Calculated properties

Within PW91, Pb6SSe2Te3 in C2/m is found to have a theoretical band gap of 0.63 eV. Within PBE0@PBE, Al2GaP3 in I-4m2 (+2% biaxial strain in the (100) plane) is found to have a theoretical band gap of 2.77 eV. MoTiNb2S8 in Cm was studied in DFT (LDA), where its theoretical band gap equals 0.00 eV. AlGaIn2S6 in P-6m2 (at 1 GPa) was studied in HSE06@PBE, where its theoretical band gap equals 1.35 eV. Within HSE06@PBE, In2AlAs3 in I-4m2 (-1% uniaxial strain along [110]) is found to have a theoretical band gap of 0.91 eV. Within DFT (LDA), MoZrTeO8 in P3m1 is found to have a theoretical band gap of 3.01 eV. InI in Cmcm was studied in GLLB-SC, where its theoretical band gap equals 2.11 eV. Within r2SCAN+rVV10, In4Te2SeS in P3m1 is found to have a theoretical band gap of 0.30 eV. Within HSE06@PBE, GeSi2O6 in C2 (-1.6% uniaxial strain along [001]) is found to have a theoretical band gap of 6.50 eV. Within GW (G0W0 from PBE), MoSSe in P-6m2 (-1% uniaxial strain along [11-20]) is found to have a theoretical band gap of 1.16 eV. In the lab, MoSSe (P3m1) shows a band gap of 1.96 eV (film, 1 layer, 13 K, scanning tunnelling spectroscopy). thiogallate-type Al2CdS4 was studied in PBE0@PBE, where its theoretical band gap equals 4.61 eV. In the lab, Al2CdS4 (I-4) shows a band gap of 4.2 eV (tetragonal, approximate). Nb2LuLaO8 in C2 was studied in HSE06@PBE, where its theoretical band gap equals 5.54 eV. ordered Si2.5Ge0.5C2 in R3m was studied in revTPSS, where its theoretical band gap equals 0.00 eV. Zn5MgO6 in Cm (+1.6% biaxial strain in the (001) plane) was studied in DFT (LDA), where its theoretical band gap equals 0.98 eV. Within r2SCAN+D3(BJ), MoZrN2 in P-3m1 (-1.5% biaxial strain in the (11-20) plane) is found to have a theoretical band gap of 0.00 eV. GeSi5C5Sn in Pm (+2% biaxial strain in the (001) plane, other dimensions held) was studied in DFT-PBEsol, where its theoretical band gap equals 0.00 eV. Within DFT-PBE, La2FeGaO6 in R-3 (on the lattice of La2FeAlO6) is found to have a theoretical band gap of 0.36 eV. GeSiO4 in P2/c (+2% biaxial strain in the (001) plane, other dimensions held) was studied in HSE06@PBE, where its theoretical band gap equals 4.19 eV. Mg3Cd2O5 in Immm (+3% biaxial strain in the (001) plane) was studied in DFT-PBEsol, where its theoretical band gap equals 1.32 eV. Within DFT-PBE, Na2H2SbBr in Pm (on the lattice of Na2H2SbCl) is found to have a theoretical band gap of 0.48 eV. Within DFT (r2SCAN), NbTaSc2O8 in Immm is found to have a theoretical band gap of 2.68 eV. Within vdW-DF-cx, ordered Ge0.5Si0.5C in P-6m2 is found to have a theoretical band gap of 1.21 eV. Pt3Rh6TaTi2 in Pmm2 (on the lattice of Ti2TaCo6Pt3) was studied in AM05, where its theoretical band gap equals 0.00 eV. Within DFT-PBE, a two-dimensional crystal of InSbSeTe2 (+6% biaxial strain in its plane) is found to have a theoretical band gap of 0.36 eV.